First-principles data

compound & space group & method & atomic volume [Å³/atom] & expt. \\
\hline
Cs$_4$Sc$_{14}$S$_{21}$ & C2/m, No. 12 & r2SCAN+rVV10 & 24.2 & - \\
NbO(AsO$_4$) & Pna2$_1$, No. 33 & r²SCAN & 15.3 & - \\
TlYO$_2$ & R$\bar{3}$m, No. 166 & r²SCAN & 16.9 & - \\
BeTe (beryllium telluride) & P4$_2$/mnm, No. 136 & r2SCAN+rVV10 & 23.6 & - \\
ScSbS$_3$ & P2$_1$/m, No. 11 & r2SCAN+rVV10 & 23.2 & - \\
MgBe$_2$Al$_2$N$_4$ & P$\bar{3}$m1, No. 164 & r²SCAN & 8.8 & - \\
Ba$_2$BiInS$_5$ & Cmc2$_1$, No. 36 & r2SCAN+rVV10 & 27.2 & volume = 27.36 Å³/atom (293 K, diffraction) \\
Sr$_2$Hf$_7$C$_7$O$_2$ & I4/mmm, No. 139 & r²SCAN & 13.5 & - \\